{"formula": "HfTiCu", "sg": "P4/nmm", "xc": "PET-MAD-S 1.6 (machine-learned potential)", "atomic volume [Å³/atom]": 17}
{"formula": "Cs2BaPb2Te4", "sg": "C2/m, No. 12", "case": "+3.6% shear strain between [001] and [010]", "xc": "LDA", "theoretical Eg (direct) [eV]": 0.765}
{"formula": "Ti4AlN3", "sg": "P63/mmc, No. 194", "case": "+3% biaxial strain in the (10-10) plane, other dimensions held", "xc": "HSE06", "theoretical VBM–CBM gap [eV]": 0.0, "observed": "unstrained Ti4AlN3 (P63/mmc): band gap = 0 eV (a metal, no gap)"}
{"formula": "PuSb", "sg": "P63/mmc, No. 194", "xc": "MACE-MPA-0 (machine-learned potential)", "incompressibility [GPa]": 49, "observed": "PuSb (Fm-3m): bulk modulus = 68 GPa"}
{"formula": "YbPd2Pt", "sg": "P4/mmm, No. 123", "case": "-0.8% biaxial strain in the (001) plane", "xc": "r2SCAN", "remark": "doubtful: the average over energy may be far from the value at the Fermi level itself, and can even change the other way", "mean density of states in a window of roughly ±0.2 eV centred on EF [states/eV per atom]": 4.470}
{"formula": "C14H4S12", "sg": "P-1, No. 2", "case": "+2% uniaxial strain along [010]", "xc": "HSE06+D3", "atomic volume [Å³/atom]": 16, "observed": "unstrained C14H4S12 (P-1): volume = 15.67 Å³/atom (292 K, diffraction)"}
{"formula": "HgMg4S2Te3", "sg": "R3m, No. 160", "xc": "PBEsol", "mh* (harmonic average over directions) [mₑ]": 0.193}
{"formula": "Sc4Sb3Se", "sg": "Cmmm, No. 65", "case": "+1% biaxial strain in the (001) plane, other dimensions held", "xc": "PBEsol", "mean density of states in a window of roughly ±0.2 eV centred on EF [states/eV per atom]": 0.328, "E_strain [meV/atom]": 2.397, "average in-plane stress (tensile positive) [GPa]": 1.692}
{"formula": "LiVSe2", "sg": "P-3m1, No. 164", "case": "at 4 GPa", "xc": "HSE06", "net magnetic moment μ [μB/atom]": 0.5}
{"formula": "C10H8", "sg": "P21/c, No. 14", "case": "at 1.5 GPa", "xc": "r²SCAN+rVV10", "mh* (harmonic average over directions) [mₑ]": 1.750}
{"formula": "MgLi2SiS4", "sg": "I-42m, No. 121", "xc": "PBEsol", "incompressibility [GPa]": 46}
{"formula": "NbSnAs", "sg": "P4/nmm, No. 129", "xc": "SevenNet-l3i5 (machine-learned potential)", "G_VRH [GPa]": 34.25, "Hill Young's modulus EH [GPa]": 94.33, "elastic modulus C11 [GPa]": 186.2, "elastic modulus C12 [GPa]": 155.2, "elastic modulus C13 [GPa]": 64.10, "elastic modulus C33 [GPa]": 218.9}
{"formula": "PbPr2Sc2O7", "sg": "I4/mmm, No. 139", "xc": "MACE-MPA-0 (machine-learned potential)", "remark": "without LO-TO splitting", "highest-frequency Γ mode without LO–TO splitting [cm-1]": 641}
{"formula": "La4PtZn2Pd", "sg": "Pmm2", "xc": "r2SCAN", "mean density of states in a window of roughly ±0.2 eV centred on EF [states/eV per atom]": 0.908}
{"formula": "NaLuSe2", "sg": "R-3m, No. 166", "xc": "PBEsol+SOC", "theoretical VBM–CBM gap [eV]": 1.5}
{"formula": "C7H6FN3O4S2", "sg": "P1", "xc": "HSE06+BSE", "binding energy of the first direct exciton [eV]": 1.644, "EX (lowest bright state) [eV]": 3.042, "n_BSE(589 nm)": 1.899}